MnAuSn (F-43m): theory against experiment

### Net moment
| source | value | notes |
|---|---|---|
| expt. | 1.267 μB | saturation moment per atom, saturation magnetisation |
| GGA-PBE | 1.36 μB/atom | calculated |
| r²SCAN | 1.403 μB/atom | calculated |
| GGA-PBEsol | 1.371 μB/atom | calculated |

### Lattice constant a
| source | value | notes |
|---|---|---|
| expt. | 6.333 Å | powder X-ray diffraction |
| expt. | 6.341 Å | - |
| GGA-PBEsol | 6.262 Å | calculated |
| r²SCAN | 6.348 Å | calculated |
| GGA-PBE | 6.371 Å | calculated |